{"formula": "HAlO2", "sg": "Pmn21", "xc": "GGA-PBEsol", "static dielectric constant": 12.2}
{"formula": "Al2PAs", "sg": "P3m1", "case": "+1.5% biaxial strain in the (0001) plane, other dimensions held", "xc": "r²SCAN", "static dielectric constant": 10.1}
{"formula": "Li₆MoO₆", "sg": "R-3", "xc": "GGA-PBE", "static dielectric constant": 16.7}
{"formula": "zincblende AlP", "sg": "F-43m", "case": "biaxially strained by +1.6% in the (110) plane", "xc": "GGA-PBEsol", "static dielectric constant": 10.6, "measured": "unstrained AlP (zincblende, F-43m): static permittivity 9.8"}
{"formula": "LiInSe₂", "sg": "P-4m2", "xc": "GGA-PBEsol", "remark": "doubtful", "static dielectric constant": 9.4, "measured": "LiInSe2 (orthorhombic, Pna21): static permittivity 8.5"}
{"formula": "pyrite-type MgO₂", "case": "(110) plane strained biaxially by +1%, remaining dimensions unchanged", "xc": "LDA", "static dielectric constant": 6.4}
{"formula": "cubic BaSnO₃", "xc": "GGA-PBE", "remark": "doubtful", "static dielectric constant": 22.7, "measured": "static permittivity 20 (perovskite, ceramic, 293 K, at 1 MHz)"}
{"formula": "GaAl₂SbAs₂", "sg": "I-4m2", "case": "at a pressure of 4 GPa", "xc": "GGA-PBE", "remark": "doubtful", "static dielectric constant": 13.4}
{"formula": "Mg₄TiSiO₈", "sg": "F-43m", "xc": "GGA-PBEsol", "static dielectric constant": 9.1}
{"formula": "ordered Ta₀.₅Nb₀.₅N", "sg": "Imm2", "xc": "GGA-PBEsol", "remark": "doubtful", "static dielectric constant": 25.2}
{"formula": "ordered Cd₀.₅Zn₀.₅S", "sg": "P-4m2", "case": "ε = +2% along [110], all other strain components zero", "xc": "LDA", "remark": "doubtful", "static dielectric constant": 9.6}
{"formula": "rutile GeO₂", "case": "biaxially strained by +0.5% in the (001) plane", "xc": "GGA-PBEsol", "static dielectric constant": 14.3, "measured": "unstrained GeO2 (P42/mnm): static permittivity 14.5 (single crystal, in the basal plane, infrared reflectance)"}